Ca3PbN (Pm-3m): theory against experiment

Resistivity at 300 K
- calculated, DFT (PBEsol): 58.51 μΩ cm
- lab: 500 μΩ cm (polycrystal, 295 K, four-probe)

Band gap
- calculated, DFT (PBEsol): 0.00 eV
- calculated, r2SCAN meta-GGA: 0.00 eV
- calculated, DFT (PBE): 0.00 eV
- lab: 0 eV (metallic, no gap)